{"formula": "body-centered cubic Ag", "xc": "MACE-MPA-0 (machine-learned potential)", "single-crystal elastic constant C11 [GPa]": 76.20, "single-crystal elastic constant C12 [GPa]": 81.25, "single-crystal elastic constant C44 [GPa]": 56.65}
{"formula": "Pb2CSe2", "sg": "I-4m2", "case": "As substituting for C, 1 in 5", "xc": "PBE+D3(BJ)", "substitutional energy [eV]": -2.57}
{"formula": "HfPt3Se4Te4", "sg": "No. 156", "case": "ultrathin sheet, 2L", "xc": "HSE06", "remark": "doubtful", "E_vac − E_VBM [eV]": 5.76}
{"formula": "Ge5SSe2Te2", "sg": "No. 8", "case": "(010) surface plane, 4.0 Å slab", "xc": "HSEsol", "E_vac − E_CBM [eV]": 3.54}
{"formula": "SnGe5Si2", "sg": "No. 156", "case": "neutral Sn vacancy defect, 32-site supercell", "xc": "PBEsol", "density of states N(E) averaged over approximately E_F ± 0.4 eV [states/eV per atom]": 0.237}
{"formula": "TaNbWS6", "sg": "Cm", "xc": "PBE+D3(BJ)", "mean interlayer spacing ⟨d⟩ [Å]": 5.931}
{"formula": "MgFe2O3", "sg": "No. 139", "xc": "PET-OMat-S (machine-learned potential)", "atomic volume [A^3/atom]": 10.3}
{"formula": "Ga3AlN2AsP", "sg": "No. 8", "xc": "revPBE+D3(BJ)", "remark": "doubtful", "density of states N(E) averaged over approximately E_F ± 0.4 eV [states/eV per atom]": 0.078}
{"formula": "HfZrS2Te2", "sg": "No. 6", "case": "ultrathin sheet, 1-layer slab", "xc": "LDA", "remark": "doubtful: it includes the strain energy of another functional's geometry", "formation energy per atom [eV atom⁻¹]": -1.25}
{"formula": "Ni3P2Cl2", "sg": "No. 12", "xc": "PBE", "density of states N(E) averaged over approximately E_F ± 0.2 eV [states/eV per atom]": 0.477, "Voigt–Reuss–Hill shear modulus [GPa]": 31.77, "modulus of elasticity (Hill average) [GPa]": 84.21, "Poisson's ratio (Voigt–Reuss–Hill average)": 0.325, "polycrystalline longitudinal sound velocity [km s⁻¹]": 5.070, "polycrystalline transverse sound velocity [km s⁻¹]": 2.579}
{"formula": "Al2TeSe", "sg": "R3m", "case": "sheet, 2 layers", "xc": "HSE06@PBE", "remark": "doubtful", "E_vac − E_VBM [eV]": 5.48}
{"formula": "Cs3Bi2Br9", "sg": "P-3m1", "xc": "PBEsol", "formation energy per atom [eV atom⁻¹]": -1.39}
{"formula": "HfTi3C2N2", "sg": "No. 6", "case": "vanadium dopant on a Ti site (site 3 of 3), 1/12 substitution", "xc": "PBE", "substitutional energy [eV]": 1.24}
{"formula": "O3-type NaCrS2", "sg": "R-3m", "xc": "r²SCAN", "maximum atom-resolved spin moment [μB]": 3.070, "experiment": "ordered moment = 3 μB (O3-type layered, rhombohedral, for Cr, quoted experimental value)"}
{"formula": "CaHfTe3", "sg": "Pnma", "xc": "r²SCAN", "remark": "doubtful: it includes the strain energy of another functional's geometry", "formation energy per atom [eV atom⁻¹]": -1.26}
{"formula": "2H-NbS2", "case": "ultrathin sheet, 4L", "xc": "LDA", "density of states N(E) averaged over approximately E_F ± 0.2 eV [states/eV per atom]": 0.858}